MACE-MPA-0+D3(BJ) (machine-learned potential) gives monoclinic N4O6Ti5Zr (space group Cm, No. 8) a polycrystalline shear modulus in the Voigt-Reuss-Hill approximation of 71.82 GPa, an isotropic Young's modulus in the Voigt–Reuss–Hill (VRH) scheme of 187.9 GPa, a Voigt-Reuss-Hill Poisson ratio ν_VRH of 0.308, a longitudinal acoustic velocity (polycrystalline average) of 7.874 km s⁻¹, a vt (polycrystal) of 4.147 km s⁻¹ and a θD from the mean sound velocity of 603.1 K.
SevenNet-l3i5 (machine-learned potential) gives rhombohedral Fe2LaO6Ru (space group R3, No. 146) a polycrystalline shear modulus in the Voigt-Reuss-Hill approximation of 41.11 GPa, an isotropic Young's modulus in the Voigt–Reuss–Hill (VRH) scheme of 112.1 GPa, a C11 of 214.8 GPa, a C12 of 127.1 GPa, a C13 of 103.7 GPa and a C33 of 157.1 GPa.
As measured, InN (P63mc) has a C12 of 104 GPa (wurtzite, 300 K). As measured, InN (P63mc) has a C11 of 225 GPa (film, grazing-incidence inelastic x-ray scattering), a C13 of 108 GPa (film, grazing-incidence inelastic x-ray scattering) and a C33 of 265 GPa (film, grazing-incidence inelastic x-ray scattering). DFT-PBEsol predicts that w-indium(III) nitride has a polycrystalline shear modulus in the Voigt-Reuss-Hill approximation of 53.68 GPa, an isotropic Young's modulus in the Voigt–Reuss–Hill (VRH) scheme of 142.2 GPa, a C11 of 213.8 GPa, a C12 of 106.6 GPa, a C13 of 88.07 GPa and a C33 of 222.3 GPa.
MACE-MPA-0 (machine-learned potential) gives trigonal CrN3NbW (space group P3m1, No. 156) (remark: not the ground state) a polycrystalline shear modulus in the Voigt-Reuss-Hill approximation of 142.9 GPa, an isotropic Young's modulus in the Voigt–Reuss–Hill (VRH) scheme of 376.1 GPa, a C11 of 570.0 GPa, a C12 of 245.1 GPa, a C13 of 188.8 GPa and a C33 of 673.2 GPa.
Experiment gives unstrained CdS (P63mc) a Young's modulus of 45 GPa and a C13 of 46.38 GPa (quoted from Bolef et al.). Experiment gives unstrained CdS (hexagonal, P63mc) a shear modulus of 15 GPa (polycrystal, 293 K), a C11 of 85.65 GPa (single crystal, constant electric field) and a C12 of 52.08 GPa (single crystal, 298 K). AM05 predicts that hexagonal CdS (cadmium(II) sulfide) (space group P6_3mc, No. 186) (on the lattice of CdSe) has a polycrystalline shear modulus in the Voigt-Reuss-Hill approximation of 18.96 GPa, an isotropic Young's modulus in the Voigt–Reuss–Hill (VRH) scheme of 46.51 GPa, a C11 of 55.97 GPa, a C12 of 17.53 GPa and a C13 of 12.44 GPa.
Measurements on AlRu (Pm-3m) find a shear modulus of 106 GPa (polycrystal, experimental column of Table 8) and a Young's modulus of 267 GPa. PET-MAD-S 1.6 (machine-learned potential) gives CsCl-type AlRu a polycrystalline shear modulus in the Voigt-Reuss-Hill approximation of 107.9 GPa, an isotropic Young's modulus in the Voigt–Reuss–Hill (VRH) scheme of 274.4 GPa, a C11 of 316.9 GPa, a C12 of 141.8 GPa and a C44 of 124.0 GPa.
MACE-MPA-0 (machine-learned potential) gives tetragonal Li2O4Zn (space group I4_1/amd, No. 141) (remark: doubtful: the cell is unstable against strain in DFT) a polycrystalline shear modulus in the Voigt-Reuss-Hill approximation of 4.92 GPa, an isotropic Young's modulus in the Voigt–Reuss–Hill (VRH) scheme of 14.43 GPa, a Voigt-Reuss-Hill Poisson ratio ν_VRH of 0.467, a longitudinal acoustic velocity (polycrystalline average) of 5.008 km s⁻¹, a vt (polycrystal) of 1.252 km s⁻¹ and a θD from the mean sound velocity of 192.4 K.
MACE-MPA-0+D3(BJ) (machine-learned potential) predicts that orthorhombic AlAs2Ga (space group Pmn2_1, No. 31) (on the lattice of GaAlP2) has a polycrystalline shear modulus in the Voigt-Reuss-Hill approximation of 29.67 GPa, an isotropic Young's modulus in the Voigt–Reuss–Hill (VRH) scheme of 82.34 GPa, a Voigt-Reuss-Hill Poisson ratio ν_VRH of 0.388, a longitudinal acoustic velocity (polycrystalline average) of 5.654 km s⁻¹, a vt (polycrystal) of 2.421 km s⁻¹ and a θD from the mean sound velocity of 299.0 K.
SevenNet-0 (machine-learned potential) predicts that monoclinic Ga4InN3Sb2 (space group Cm, No. 8) has a polycrystalline shear modulus in the Voigt-Reuss-Hill approximation of 9.37 GPa and an isotropic Young's modulus in the Voigt–Reuss–Hill (VRH) scheme of 23.71 GPa.
MACE-MPA-0 (machine-learned potential) gives ZrMoCN (space group R3m) a polycrystalline shear modulus in the Voigt-Reuss-Hill approximation of 100.7 GPa, an isotropic Young's modulus in the Voigt–Reuss–Hill (VRH) scheme of 263.3 GPa, a C11 of 361.8 GPa, a C12 of 178.0 GPa, a C13 of 161.8 GPa and a C33 of 325.6 GPa.
SevenNet-0+D3(BJ) (machine-learned potential) gives Ca2NF (space group P-3m1) a polycrystalline shear modulus in the Voigt-Reuss-Hill approximation of 22.28 GPa, an isotropic Young's modulus in the Voigt–Reuss–Hill (VRH) scheme of 60.27 GPa, a C11 of 139.9 GPa, a C12 of 52.62 GPa, a C13 of 14.93 GPa and a C33 of 169.2 GPa.
PET-MAD-S 1.6 (machine-learned potential) predicts that monoclinic Au3CuSn4 (space group P2/m, No. 10) has a polycrystalline shear modulus in the Voigt-Reuss-Hill approximation of 22.17 GPa, an isotropic Young's modulus in the Voigt–Reuss–Hill (VRH) scheme of 60.96 GPa, a Voigt-Reuss-Hill Poisson ratio ν_VRH of 0.374, a longitudinal acoustic velocity (polycrystalline average) of 3.213 km s⁻¹, a vt (polycrystal) of 1.439 km s⁻¹ and a θD from the mean sound velocity of 172.8 K.
PET-OMat-S (machine-learned potential) predicts that CrNbCN (space group R3m) has a polycrystalline shear modulus in the Voigt-Reuss-Hill approximation of 83.53 GPa, an isotropic Young's modulus in the Voigt–Reuss–Hill (VRH) scheme of 226.1 GPa, a C11 of 464.8 GPa, a C12 of 189.2 GPa, a C13 of 162.0 GPa and a C33 of 373.0 GPa.
MACE-MPA-0 (machine-learned potential) gives tetragonal HfO6Sr2Zr (space group P4mm, No. 99) a polycrystalline shear modulus in the Voigt-Reuss-Hill approximation of 61.15 GPa, an isotropic Young's modulus in the Voigt–Reuss–Hill (VRH) scheme of 160.4 GPa, a C11 of 300.8 GPa, a C12 of 78.54 GPa, a C13 of 82.69 GPa and a C33 of 206.8 GPa.
MACE-MPA-0 (machine-learned potential) predicts that tetragonal TaAs2 (tantalum diarsenide) (space group I4/mmm, No. 139) has a polycrystalline shear modulus in the Voigt-Reuss-Hill approximation of 97.15 GPa, an isotropic Young's modulus in the Voigt–Reuss–Hill (VRH) scheme of 241.1 GPa, a C11 of 332.8 GPa, a C12 of 160.9 GPa, a C13 of 87.01 GPa and a C33 of 171.9 GPa.
PET-OMat-S (machine-learned potential) predicts that Mg2CdCo3O6 (space group P3m1) has a polycrystalline shear modulus in the Voigt-Reuss-Hill approximation of 69.53 GPa, an isotropic Young's modulus in the Voigt–Reuss–Hill (VRH) scheme of 180.5 GPa, a C11 of 247.0 GPa, a C12 of 102.2 GPa, a C13 of 95.82 GPa and a C33 of 259.9 GPa.
PET-OMAD-S (machine-learned potential) gives AlTaCSi (space group R3m) a polycrystalline shear modulus in the Voigt-Reuss-Hill approximation of 83.87 GPa, an isotropic Young's modulus in the Voigt–Reuss–Hill (VRH) scheme of 215.3 GPa, a C11 of 278.1 GPa, a C12 of 117.3 GPa, a C13 of 96.31 GPa and a C33 of 316.3 GPa.
In the lab, GaSb (F-43m) shows a shear modulus of 34 GPa (polycrystal, 298 K), a Young's modulus of 76 GPa (cubic, 298 K), a C11 of 88.4 GPa (at 298 K, from ultrasonic wave velocities), a C12 of 41.2 GPa (302 K, ultrasonic pulse-echo) and a C44 of 43.2 GPa (ZnS type, single crystal, adiabatic). LAK gives zinc-blende GaSb (space group F-43m) a polycrystalline shear modulus in the Voigt-Reuss-Hill approximation of 38.10 GPa, an isotropic Young's modulus in the Voigt–Reuss–Hill (VRH) scheme of 92.25 GPa, a C11 of 88.69 GPa, a C12 of 35.34 GPa and a C44 of 48.39 GPa.
MACE-MPA-0 (machine-learned potential) gives tetragonal Co3MoRu3Ta (space group P4mm, No. 99) a polycrystalline shear modulus in the Voigt-Reuss-Hill approximation of 117.3 GPa, an isotropic Young's modulus in the Voigt–Reuss–Hill (VRH) scheme of 304.3 GPa, a C11 of 352.7 GPa, a C12 of 184.7 GPa, a C13 of 200.3 GPa and a C33 of 375.3 GPa.
PET-OMat-S (machine-learned potential) predicts that TaInAs (space group C2) has a polycrystalline shear modulus in the Voigt-Reuss-Hill approximation of 43.58 GPa and an isotropic Young's modulus in the Voigt–Reuss–Hill (VRH) scheme of 112.9 GPa.
PET-MAD-S 1.6 (machine-learned potential) gives hexagonal GeSi (space group P-6m2, No. 187) a polycrystalline shear modulus in the Voigt-Reuss-Hill approximation of 49.24 GPa, an isotropic Young's modulus in the Voigt–Reuss–Hill (VRH) scheme of 121.7 GPa, a C11 of 148.0 GPa, a C12 of 49.96 GPa, a C13 of 29.73 GPa and a C33 of 175.4 GPa.
Experimentally, Cu (Fm-3m) has a shear modulus of 46 GPa (99.90% pure), a Young's modulus of 129.8 GPa (fcc), a C11 of 168.4 GPa (fcc), a C12 of 121 GPa (fcc, single crystal), a C44 of 75.4 GPa (single crystal, 298 K, adiabatic) and a Poisson's ratio of 0.35 (annealed). DFT-PBE predicts that Cu (space group Fm-3m) (remark: doubtful) has a polycrystalline shear modulus in the Voigt-Reuss-Hill approximation of 52.51 GPa, an isotropic Young's modulus in the Voigt–Reuss–Hill (VRH) scheme of 140.2 GPa, a C11 of 178.0 GPa, a C12 of 123.6 GPa, a C44 of 81.43 GPa and a Voigt-Reuss-Hill Poisson ratio ν_VRH of 0.335.
As measured, CdTe (F-43m) has a shear modulus of 13.9 GPa (polycrystal). As measured, CdTe (cubic, F-43m) has a Young's modulus of 36.52 GPa. PET-OMAD-S (machine-learned potential) predicts that hexagonal CdTe (cadmium(II) telluride) (space group P6_3/mmc, No. 194) has a polycrystalline shear modulus in the Voigt-Reuss-Hill approximation of 7.02 GPa, an isotropic Young's modulus in the Voigt–Reuss–Hill (VRH) scheme of 20.17 GPa, a C11 of 66.34 GPa, a C12 of 44.45 GPa, a C13 of 44.40 GPa and a C33 of 74.19 GPa.
Measurements on Si (Fd-3m) find a shear modulus of 66.7 GPa (298 K, Voigt-Reuss-Hill average), a Young's modulus of 160 GPa (roughly), a C11 of 165.6 GPa (300 K), a C12 of 63.9 GPa (diamond cubic, single crystal, 300 K, picosecond acoustics phonon imaging) and a C44 of 79 GPa (diamond, single crystal, 298 K, p-type, 160 ohm cm, Debye-Sears effect). DFT (r2SCAN) predicts that diamond cubic elemental silicon (space group Fd-3m, No. 227) has a polycrystalline shear modulus in the Voigt-Reuss-Hill approximation of 69.35 GPa, an isotropic Young's modulus in the Voigt–Reuss–Hill (VRH) scheme of 168.1 GPa, a C11 of 168.6 GPa, a C12 of 61.63 GPa and a C44 of 82.53 GPa.